DFT results

1. CdMg4S2Se3 in I-4m2: DFT-PBEsol volume per atom 25.0 Å3/atom
2. PdRu6Sn4 in P3m1, external pressure of 9 GPa: MACE-MPA-0 (machine-learned potential) volume per atom 16.3 Å3/atom
3. PbBi2O6 in P-31m: MACE-MPA-0 (machine-learned potential) volume per atom 16.7 Å3/atom
4. TaIr3O8 in R-3: rev-vdW-DF2 volume per atom 10.1 Å3/atom
5. SrNiMnGe2 in I-4m2: GAM (remark: doubtful) volume per atom 19.6 Å3/atom
6. Ge2Te3 in Pnma: r2SCAN+rVV10 volume per atom 30.7 Å3/atom
7. ZrMoSi2C4 in P3m1, P3m1 configuration, 20% heteroatomic pairs: DFT-PBEsol volume per atom 12.2 Å3/atom
8. Fe5CoRh2 in I4/mmm: DFT-HSE06 volume per atom 12.9 Å3/atom
9. Zr2Ta2FeCo in P42_12: PET-OMat-S (machine-learned potential) volume per atom 16.9 Å3/atom
10. monoclinic ZrO2 in P21/c: DFT-r2SCAN volume per atom 11.8 Å3/atom; vs lab value: volume = 11.88 Å³/atom (diffraction)
11. RhCo6 in C2/m, biaxial ε∥ = +1.5%, (001) plane: DFT-PBEsol volume per atom 11.2 Å3/atom
12. BaCaPt in P4/nmm: PET-MAD-S 1.6 (machine-learned potential) volume per atom 31.0 Å3/atom
13. CoNi5 in C2/m, biaxial ε∥ = -2%, (001) plane: MEAM (force field) volume per atom 10.7 Å3/atom
14. C6H14N4O4Te2 in P-1, external pressure of 2 GPa: rVV10 volume per atom 10.0 Å3/atom
15. MnCo2PdNi4 in P-4m2: DFT-r2SCAN (remark: doubtful: the cell isn't fully relaxed) volume per atom 11.6 Å3/atom
16. Na3TaF8 in C2/c, -2% biaxial strain in the (100) plane: PET-OMat-S+D3(BJ) (machine-learned potential) volume per atom 12.2 Å3/atom; vs lab value: unstrained Na3TaF8 (C2/c): volume = 12.28 Å³/atom (153 K, diffraction)